Simulation summary

GaB₄As₃PSb (space group P1), +2% biaxial strain in the (100) plane, other dimensions held
functional: DFT (PBEsol)
directional harmonic mean hole mass ⟨1/m_h*⟩⁻¹: 0.226 m_0
E(ε) − E(0): 11.14 meV/atom
direction-averaged in-plane stress σ_ip (positive for tension): 5.567 GPa

InGaP2 (space group P3m1)
functional: optB88-vdW
remark: without LO-TO splitting
maximum zone-center phonon frequency (no LO-TO splitting): 339 cm-1
expt.: InGaP2 (alloy, F-43m): highest zone-centre phonon = 372 cm⁻¹ (infrared transmission)

AgCuGa₂O₄ (space group P6̄m2)
functional: DFT-LDA
calculated smallest direct gap: 1.289 eV

W₇Hf₂ (space group P3̄m1), -2% biaxial strain in the (0001) plane
functional: r2SCAN meta-GGA
density of states within about 0.2 eV of the Fermi energy: 0.652 states/eV per atom
E(ε) − E(0): 13.70 meV/atom
direction-averaged in-plane stress σ_ip (positive for tension): -6.636 GPa

LaFI2 (space group P63/mmc)
functional: HSE06+D3
lattice parameter along the a axis: 4.285 angstrom
cell length c: 16.06 angstrom
theoretical density: 5.355 g/cm^3
mean distance to the closest neighbouring atom: 2.897 angstrom

AlPd₄La (space group Cmmm)
functional: PET-OMat-S (machine-learned potential)
bulk elastic modulus: 118 GPa

SnAg₄SiS₆ (space group Cm), +1.5% shear strain between [100] and [010]
functional: HISS
calculated smallest direct gap: 1.653 eV
E(ε) − E(0): 0.280 meV/atom
τ_shear: 0.264 GPa

VTiN₂ (space group C2/m), -0.75% uniaxial strain along [001]
functional: r2SCAN meta-GGA
lattice parameter along the a axis: 9.740 angstrom
cell length b: 2.955 angstrom
cell length c: 5.152 angstrom
theoretical density: 5.775 g/cm^3
mean distance to the closest neighbouring atom: 2.025 angstrom
shortest Ti–neighbor distance in the first coordination shell: 2.018 angstrom

AlAg₃La₂ (space group Fmmm), +4.5% shear strain between [001] and [010]
functional: r2SCAN meta-GGA
density of states within about 0.4 eV of the Fermi energy: 0.752 states/eV per atom
E(ε) − E(0): 3.955 meV/atom
τ_shear: 1.154 GPa

MgNi2O3 (space group Cmmm)
functional: r2SCAN meta-GGA
remark: doubtful: it includes the strain energy of another functional's geometry
enthalpy of formation: -1.39 eV atom⁻¹

L12 SnNi₃ (space group Pm3̄m), +1.2% uniaxial strain along [001]
functional: r2SCAN meta-GGA
theoretical density: 9.695 g/cm^3
mean distance to the closest neighbouring atom: 2.600 angstrom
shortest Sn–neighbor distance in the first coordination shell: 2.600 angstrom
first-shell Sn bond distance (max.): 2.621 angstrom
mean ε_trans: -0.409 %

Mn₃B (space group Pnma)
functional: DFT-LDA
remark: doubtful
magnetization M: 0.15 μB/atom

InAuCu₂ (space group P4/mmm)
functional: HSE06 hybrid DFT
remark: doubtful: it includes the strain energy of another functional's geometry
enthalpy of formation: -0.12 eV atom⁻¹

o-MAX AlMo₂TiC₂
functional: DFT (PBEsol)
cell volume per atom: 11.9 Å³/atom

Ba3SiAlSn2 (space group Imm2)
functional: PET-MAD-S 1.6 (machine-learned potential)
cell volume per atom: 34.6 Å³/atom

YLiO₂ (space group P4/nmm)
functional: HSE06+D3
cell volume per atom: 12.1 Å³/atom
expt.: YLiO2 (P21/c): volume = 12.87 Å³/atom (diffraction)

BaIr2Ga5 (space group Immm), on the lattice of BaNi2Ga5
functional: SevenNet-0 (machine-learned potential)
Voigt–Reuss–Hill shear modulus: 13.66 GPa
VRH-averaged elastic modulus E: 38.66 GPa
polycrystalline Poisson's ratio ν (Hill average): 0.415
longitudinal sound speed in the polycrystalline material: 3.125 km s⁻¹
transverse elastic wave velocity in the polycrystal: 1.188 km s⁻¹
θ_D from elastic constants: 151.3 K

CsSr2BiO5 (space group Immm)
functional: SevenNet-l3i5 (machine-learned potential)
enthalpy of formation: -1.92 eV atom⁻¹

In2Al2NAs3 (space group Pmm2)
functional: r2SCAN meta-GGA
theoretical density: 5.008 g/cm^3
mean distance to the closest neighbouring atom: 2.256 angstrom
lattice parameter along the a axis: 4.003 angstrom
cell length b: 7.909 angstrom
cell length c: 5.472 angstrom
mean distance between the arsenic site and the 4 closest atoms: 2.535 angstrom

Co₂Ta (space group Fd3̄m), -1.5% biaxial strain in the (001) plane
functional: DFT (PBEsol)
theoretical density: 13.76 g/cm^3
mean distance to the closest neighbouring atom: 2.449 angstrom
shortest Co–neighbor distance in the first coordination shell: 2.313 angstrom
first-shell Co bond distance (max.): 2.348 angstrom
(001) out-of-plane strain: 1.413 %
expt.: unstrained Co2Ta (α, MgZn2 type, P63/mmc): density = 12.73 g/cm³ (X-ray density, X-ray diffraction)

Al₃Ru₇ (space group C2/m)
functional: PET-OMAD-S (machine-learned potential)
cell volume per atom: 13.4 Å³/atom

orthorhombic Bi₂Se₃, -1.5% biaxial strain in the (001) plane
functional: DFT (PBEsol)
E(ε) − E(0): 2.562 meV/atom
direction-averaged in-plane stress σ_ip (positive for tension): -0.999 GPa

cubic TaKO₃, +2.25% shear strain between [110] and [001]
functional: PET-OMAD-S (machine-learned potential)
E(ε) − E(0): 1.853 meV/atom
τ_shear: 2.093 GPa

Zn₂Cd₃STe₄ (space group R3m)
functional: PET-OMAD-S (machine-learned potential)
remark: without LO-TO splitting
maximum zone-center phonon frequency (no LO-TO splitting): 276 cm-1

cubic In₂Ge₂O₇
functional: HSE06 hybrid DFT
lattice parameter along the a axis: 9.725 angstrom
theoretical density: 7.033 g/cm^3
mean distance to the closest neighbouring atom: 1.942 angstrom
shortest Ge–neighbor distance in the first coordination shell: 1.881 angstrom
first-shell Ge bond distance (max.): 1.881 angstrom

SnZrSe2Te2 (space group Cm), -1.2% biaxial strain in the (100) plane
functional: rev-vdW-DF2
density of states within about 0.2 eV of the Fermi energy: 0.296 states/eV per atom
E(ε) − E(0): 2.403 meV/atom
direction-averaged in-plane stress σ_ip (positive for tension): -1.098 GPa

L12 AuCu3 (space group Pm-3m)
functional: HSE06 hybrid DFT
remark: doubtful
avg. Fermi velocity v_F: 11.62 10⁵ m/s

Hf2GeSiO8 (space group I-4), +1% biaxial strain in the (001) plane
functional: r2SCAN meta-GGA
remark: doubtful
directional harmonic mean hole mass ⟨1/m_h*⟩⁻¹: 1.535 m_0
E(ε) − E(0): 2.849 meV/atom

VTi₂HfO₈ (space group C222), +1.6% biaxial strain in the (100) plane, other dimensions held
functional: r2SCAN meta-GGA
largest atomic spin magnetic moment: 0.952 μB
E(ε) − E(0): 6.965 meV/atom
direction-averaged in-plane stress σ_ip (positive for tension): 6.154 GPa

AgCsGeF₆ (space group P312)
functional: PBEsol+D3(BJ)
cell volume per atom: 19.1 Å³/atom

Nb₃RuC₂N₂ (space group P3m1)
functional: r2SCAN meta-GGA
enthalpy of formation: -0.48 eV atom⁻¹

Mo3VS8 (space group Pmm2)
functional: r2SCAN+rVV10
theoretical density: 4.629 g/cm^3
mean distance to the closest neighbouring atom: 2.379 angstrom
lattice parameter along the a axis: 3.174 angstrom
cell length b: 12.22 angstrom
cell length c: 5.507 angstrom
mean distance between the sulfur site and the 3 closest atoms: 2.387 angstrom